Computed values

Calculations on a Cu atom occupying a Cd lattice site (Cu<sub>Cd</sub>) in BaCd<sub>2</sub>K<sub>2</sub>Te<sub>4</sub> in P-1 (1 out of 6) with r2SCAN+D4 yield a calculated max. energy gap near E<sub>F</sub> of 1.657 eV and a calculated HOMO-LUMO gap of 0.000 eV.
With DD-r2SCANH, we obtain for GeInN<sub>3</sub>Zn in P2<sub>1</sub> a calculated max. energy gap near E<sub>F</sub> of 2.410 eV and a calculated HOMO-LUMO gap of 2.410 eV.
Calculations on a Cd atom occupying an Ag lattice site (Cd<sub>Ag</sub>) in AgAlHg<sub>2</sub>S<sub>4</sub> in I-42m (1 out of 5) with PBEsol yield a calculated max. energy gap near E<sub>F</sub> of 0.418 eV and a calculated HOMO-LUMO gap of 0.000 eV.
With HSE06, we obtain for the neutral Al vacancy (V<sub>Al</sub>) (next to 4 P) in Al<sub>5</sub>NP<sub>4</sub> in I-4 (30 atoms per supercell) a calculated max. energy gap near E<sub>F</sub> of 1.044 eV, a calculated HOMO-LUMO gap of 1.044 eV, a net magnetic moment of the simulation cell (spin only) of 3 Bohr magnetons and a highest spin moment of any atom of 0.286 Bohr magnetons.
When MoO3 (Pnma) is measured, the band gap is 2.8 eV (powder, diffuse reflectance). Calculations on MoO<sub>3</sub> (molybdic anhydride) in Pnna with revM06 yield a calculated max. energy gap near E<sub>F</sub> of 5.071 eV and a calculated HOMO-LUMO gap of 5.071 eV.
With PBEsol, we obtain for Ga substituting for Zn (next to 3 Se and 1 Te) in Zn5Se4Te in Cm (1 in 15) a calculated max. energy gap near E<sub>F</sub> of 0.703 eV and a calculated HOMO-LUMO gap of 0.000 eV.
With HSE06, we obtain for ordered InP<sub>0.375</sub>As<sub>0.625</sub> in R3m a calculated max. energy gap near E<sub>F</sub> of 0.633 eV and a calculated HOMO-LUMO gap of 0.633 eV.
Calculations on Mg2CuAlSe4 in I-42m with TM yield a calculated max. energy gap near E<sub>F</sub> of 1.671 eV and a calculated HOMO-LUMO gap of 1.671 eV.
Calculations on the neutral Se vacancy (V<sub>Se</sub>) in a sheet of Bi<sub>2</sub>S<sub>2</sub>Se (35 atoms per supercell) with HSE06 yield a calculated max. energy gap near E<sub>F</sub> of 0.939 eV and a calculated HOMO-LUMO gap of 0.883 eV.
With N12-SX, we obtain for O<sub>6</sub>PdPt<sub>2</sub>Sr in Cmmm a calculated max. energy gap near E<sub>F</sub> of 1.706 eV and a calculated HOMO-LUMO gap of 1.706 eV.
In experiments on CaSnO3 (R-3), the band gap is 4.4 eV (powder, optical absorption). Calculations on ilmenite-type calcium metastannate with EV93 yield a calculated max. energy gap near E<sub>F</sub> of 3.742 eV and a calculated HOMO-LUMO gap of 3.742 eV.
With LMBJ, we obtain for Ga3BN3P in P3m1 a calculated max. energy gap near E<sub>F</sub> of 1.668 eV and a calculated HOMO-LUMO gap of 1.668 eV.